DFT results

| formula | space group | system | method | remark | result | experiment |
|---|---|---|---|---|---|---|
| LiHg$_{2}$AlSe$_{4}$ | I$\bar{4}$ | +2% biaxial strain in the (110) plane | LC-ωPBE+SOC | - | computed E$_{g}$^dir 5.989 eV | - |
| Pt$_{3}$Rh | Pm$\bar{3}$m | - | PBEsol+DMFT | - | max. long-lived d moment (PM state) 0.251 μB; maximum instantaneous local moment of a d shell 1.298 μB; quasiparticle mass enhancement factor m*/m$_{b}$ 1.100 | - |
| LaHgO$_{6}$I | P312 | - | MS1 | - | direction-averaged hole mass m$_{h}$ (harmonic mean) 3.511 mₑ | - |
| CoI$_{3}$ | R$\bar{3}$ | - | r2SCAN+rVV10 | - | lattice constant a 6.643 Å; c-axis length 19.46 Å; crystal density 5.888 g/cm^3; mean NN distance 2.591 Å; shortest bond length from I to its first coordination sphere 2.591 Å; longest I bond length in the first coordination shell 2.595 Å | - |
| Li$_{3}$Sc$_{3}$Ag$_{3}$AlGa$_{2}$ | Imm2 | - | r2SCAN | - | Ga–neighbour distance averaged over the 8 closest atoms 2.784 Å | - |
| AgAlSe$_{2}$ (silver aluminium selenide) | P$\bar{4}$m2 | +1.5% biaxial strain in the (001) plane, other dimensions held | PBEsol | - | computed E$_{g}$^dir 0.564 eV | unstrained AgAlSe2 (I-42d): band gap = 2.55 eV |
| GeIn$_{2}$Te$_{4}$ | R3m | - | rVV10 | - | average volume per atom 32 Å³/atom | - |
| GaAl$_{3}$N$_{4}$ | P$\bar{4}$3m | +0.75% biaxial strain in the (111) plane | PBEsol on HSE06 bands + spin-orbit coupling | doubtful | directionally averaged hole mobility at 300 K 39.42 cm²/Vs; μ$_{p}$ normal to the strained plane at 300 K 82.53 cm²/Vs | - |
| AlSiS | R-3m | -0.75% biaxial strain in the (0001) plane | r2SCAN+rVV10 | - | E(ε) − E(0) 1.282 meV atom⁻¹; avg. in-plane stress (+ = tension) -1.261 GPa | - |
| CsAcSe$_{2}$ | P6$_{3}$/mmc | +1.6% biaxial strain in the (11-20) plane | PBEsol | - | computed E$_{g}$^dir 2.424 eV | - |
| YScZnNi | F-43m | - | PBEsol | - | DOS within ~0.2 eV of E$_{F}$ 0.638 states/eV per atom; average electron speed at the Fermi level 4.009 10⁵ m/s; shear modulus (VRH average) 22.69 GPa; isotropic Young's modulus in the Voigt–Reuss–Hill (VRH) scheme 62.71 GPa; elastic stiffness constant C$_{11}$ 135.2 GPa; elastic stiffness constant C$_{12}$ 65.06 GPa | - |
| ZrTaN | P4/nmm | - | r2SCAN+rVV10+SOC | - | computed band gap 0.0 eV | - |
| Al$_{7}$N$_{3}$Sb$_{4}$ | R3 | - | PET-OMat-S (machine-learned potential) | - | heat of formation -0.4 eV per atom | - |
| LuAl$_{2}$GaN$_{4}$ | Pmm2 | - | HSE06 | - | computed E$_{g}$^dir 3.806 eV | - |
| spinel cadmium aluminate | - | - | r2SCAN+D3(BJ) | - | average volume per atom 10 Å³/atom | - |
| Ti$_{2}$MoGe$_{2}$ | C2/m | - | HSE06 | - | heat of formation -0.2 eV per atom | - |